First-principles data

Within PET-OMat-S (machine-learned potential), BaScCu2Ge2 (P-3m1, no. 164) is found to have a volume of 21 Å³ per atom.
CdI2-type VI2 (P-3m1, no. 164) was studied in r²SCAN+D3(BJ), where its volume equals 32 Å³ per atom.
AgNCO (Cmcm, no. 63) ((100) biaxial strain, ε = -2%) was studied in DFT (LDA) (remark: doubtful: it relaxed to a cell whose proportions differ from the given one's by over 8%), where its volume equals 13 Å³ per atom.
Within DFT-HSE06, Rb2CdO2 (I4/mmm, no. 139) is found to have a volume of 25 Å³ per atom.
BaSrTaNbO7 (P1, no. 1) was studied in MACE-MPA-0+D3(BJ) (machine-learned potential) (remark: doubtful: it relaxed to a cell whose proportions differ from the given one's by over 8%), where its volume equals 19 Å³ per atom.
Within DFT-r2SCAN, SrPd2Al (P63/mmc, no. 194) is found to have a volume of 22 Å³ per atom.
Within DFT-r2SCAN, BaAg2Se2 (I4/mmm, no. 139) is found to have a volume of 25 Å³ per atom.
AlNiCu4 (P4/mmm, no. 123) was studied in r²SCAN+rVV10, where its volume equals 12 Å³ per atom.
In2SnGeS4 (P2/m, no. 10) was studied in DFT-HSE06, where its volume equals 22 Å³ per atom.
Cs2MgI3Cl (Immm, no. 71) was studied in DFT-PBEsol, where its volume equals 40 Å³ per atom.
Within DFT-r2SCAN, MnPt (Pmma, no. 51) is found to have a volume of 15 Å³ per atom. As measured, MnPt (P4/mmm) has a volume of 14.66 Å³/atom (diffraction).
Within DFT-r2SCAN, TaPtCu (P-6m2, no. 187) is found to have a volume of 15 Å³ per atom.